Calculated properties

## Sb6S3Se2Te4 (#8), at a pressure of 3 GPa
r2SCAN+D3(BJ) results
frequency of the lowest Γ-point optical mode (negative values denote imaginary frequencies): 25.95 cm⁻¹

## Ca2SbI (#166)
revTPSS results
formation enthalpy: -1.4 eV/atom

## AuCs (#225)
PET-OMAD-S (machine-learned potential) results
cell volume per atom: 44 A^3/atom
experimental value: AuCs (Pm-3m): volume = 38.71 Å³/atom (diffraction)

## anticotunnite Li2O, uniaxial strain ε = +1.6% along [100]
rigid-ion Morse (force field) results
energy relative to the unstrained structure: 0.985 meV per atom
uniaxial stress (tension positive): 2.522 GPa

## NaGeSb (#186), (0001) plane strained biaxially by -1%
r2SCAN+SOC results
energy relative to the unstrained structure: 1.500 meV per atom
mean in-plane normal stress in the tension-positive convention: -0.887 GPa

## CuCs2Fr2Br3 (#65)
DFT (r2SCAN) results
formation enthalpy: -1.4 eV/atom

## PbBa2O4 (#55)
HSE12 results
remark: without LO-TO splitting
top zone-centre optical mode: 551 cm⁻¹

## Sc2InYN4 (P4mm)
hybrid DFT (HSE06) results
cell volume per atom: 13 A^3/atom

## AlY2 (#140)
r2SCAN+rVV10+SOC results
cell volume per atom: 28 A^3/atom

## Ba2Ag (I4/mmm)
BEEF-vdW results
cell volume per atom: 45 A^3/atom

## rock-salt SnTe (Fm-3m)
vdW-DF3-opt1 results
cell volume per atom: 32 A^3/atom
experimental value: volume = 31.55 Å³/atom (diffraction)

## Sc2N (#164)
SevenNet-l3i5 (machine-learned potential) results
elastic modulus C44: 38.27 GPa
Hill-averaged Poisson ratio: 0.300

## Y3SeP2 (Immm)
DFT (r2SCAN) results
remark: without LO-TO splitting
top zone-centre optical mode: 305 cm⁻¹

## IrCsS2 (#166)
MGGAC results
me*: 0.45 m₀

## Sn2Rh4VNb (#65)
rSCAN results
remark: not the ground state
magnetic moment per atom: 0.3 μ_B/atom

## CsCl-type ZnLu
PET-OMat-S (machine-learned potential) results
cell volume per atom: 21 A^3/atom
experimental value: volume = 21.27 Å³/atom (diffraction)

## CsSnTlCl6 (P312)
mTASK results
calculated minimum vertical band gap: 2.050 eV

## ScInAu2O6 (P2/m)
DFT (PBEsol) results
remark: without LO-TO splitting
top zone-centre optical mode: 754 cm⁻¹

## GaSb, (001) plane strained biaxially by +2%
DFT (r2SCAN) results
remark: without LO-TO splitting
top zone-centre optical mode: 216 cm⁻¹
experimental value: unstrained GaSb (zinc blende, F-43m): highest zone-centre phonon = 225.6 cm⁻¹ (Raman scattering)

## CaCdSn (P63mc)
DFT (PBEsol) results
density ρ: 5.881 g/cc
average nearest-neighbor distance: 2.971 angstrom
a-axis lattice constant: 4.820 angstrom
c-axis lattice parameter: 7.611 angstrom
average Ca-site bond length (14 nearest neighbors): 3.445 angstrom

## half-Heusler ZnLiP
PET-OMat-S+D3(BJ) (machine-learned potential) results
isotropic average of the lattice thermal conductivity tensor at 300 K: 12.46 W/(m·K)
isotropic average of the lattice thermal conductivity tensor at 300 K in the absence of isotopic disorder: 12.87 W/(m·K)

## ilmenite-type TiZnO3 (#148), uniaxial strain ε = +1.5% along [0001]
DFT (PBEsol) results
cell volume per atom: 10 A^3/atom

## Zn5MgNi (#123), at the lattice parameters of NiAgZn5
hybrid DFT (HSE06) results
N(E) within ~0.2 eV of EF: 0.299 states/eV per atom

## HfTiSi (I4/mmm)
hybrid DFT (HSE06) results
remark: without LO-TO splitting
top zone-centre optical mode: 355 cm⁻¹